Simulation summary

When BaSnO3 (Pm-3m) is measured, the electronic permittivity is 3.3 (single crystal, 298 K, flux-grown). With r2SCAN, we obtain for cubic barium stannate [Pm$\bar{3}$m] a strongest Raman line efficiency of 0 ×10⁻⁹ per cm per sr, a total Raman efficiency of 0 ×10⁻⁹ per cm per sr and a mean electronic permittivity of 4.35.
Experiment gives BaO (Fm-3m) an electronic permittivity of 3.9 (square of refractive index). Calculations on NaCl-type barium oxide with r2SCAN yield a strongest Raman line efficiency of 0 ×10⁻⁹ per cm per sr, a total Raman efficiency of 0 ×10⁻⁹ per cm per sr and a mean electronic permittivity of 3.88.
Calculations on BiSr$_3$N [Pm$\bar{3}$m] with r²SCAN+rVV10 and r²SCAN yield a strongest Raman line efficiency of 0 ×10⁻⁹ per cm per sr, a total Raman efficiency of 0 ×10⁻⁹ per cm per sr and a mean electronic permittivity of 9.28.
Calculations on MgY$_3$O [Pm$\bar{3}$m] with r2SCAN yield a strongest Raman line efficiency of 0 ×10⁻⁹ per cm per sr and a total Raman efficiency of 0 ×10⁻⁹ per cm per sr.
Experiment gives PbTe (Fm-3m) an electronic permittivity of 32.8. Calculations on B1 lead telluride with r²SCAN+rVV10 and r²SCAN yield a strongest Raman line efficiency of 0 ×10⁻⁹ per cm per sr, a total Raman efficiency of 0 ×10⁻⁹ per cm per sr and a mean electronic permittivity of 23.47.
With r2SCAN, we obtain for CdPr [Pm$\bar{3}$m] a strongest Raman line efficiency of 0 ×10⁻⁹ per cm per sr and a total Raman efficiency of 0 ×10⁻⁹ per cm per sr.
Calculations on Pt$_3$V [Pm$\bar{3}$m] with r2SCAN yield a strongest Raman line efficiency of 0 ×10⁻⁹ per cm per sr and a total Raman efficiency of 0 ×10⁻⁹ per cm per sr.
Calculations on B2 RhMn with r2SCAN yield a strongest Raman line efficiency of 0 ×10⁻⁹ per cm per sr and a total Raman efficiency of 0 ×10⁻⁹ per cm per sr.
Calculations on DyAs [Fm-3m] with r2SCAN yield a strongest Raman line efficiency of 0 ×10⁻⁹ per cm per sr and a total Raman efficiency of 0 ×10⁻⁹ per cm per sr.
Calculations on L12 trinickel aluminide with r2SCAN yield a strongest Raman line efficiency of 0 ×10⁻⁹ per cm per sr and a total Raman efficiency of 0 ×10⁻⁹ per cm per sr.
Calculations on B2 NiMn with r2SCAN yield a strongest Raman line efficiency of 0 ×10⁻⁹ per cm per sr and a total Raman efficiency of 0 ×10⁻⁹ per cm per sr.
Calculations on L12 Pt$_3$Co with r2SCAN yield a strongest Raman line efficiency of 0 ×10⁻⁹ per cm per sr and a total Raman efficiency of 0 ×10⁻⁹ per cm per sr.
Calculations on CsCl-type PdMg with r2SCAN yield a strongest Raman line efficiency of 0 ×10⁻⁹ per cm per sr and a total Raman efficiency of 0 ×10⁻⁹ per cm per sr.
Calculations on B1 yttrium nitride with r2SCAN yield a strongest Raman line efficiency of 0 ×10⁻⁹ per cm per sr, a total Raman efficiency of 0 ×10⁻⁹ per cm per sr and a mean electronic permittivity of 9.56.
As measured, CsCl (Pm-3m) has an electronic permittivity of 2.6 (table mostly at 300 K). With r²SCAN+rVV10 and r²SCAN, we obtain for B2 cesium chloride a strongest Raman line efficiency of 0 ×10⁻⁹ per cm per sr, a total Raman efficiency of 0 ×10⁻⁹ per cm per sr and a mean electronic permittivity of 2.77.
Calculations on Mn$_3$GaN (manganese gallium nitride) [Pm$\bar{3}$m] with r2SCAN yield a strongest Raman line efficiency of 0 ×10⁻⁹ per cm per sr and a total Raman efficiency of 0 ×10⁻⁹ per cm per sr.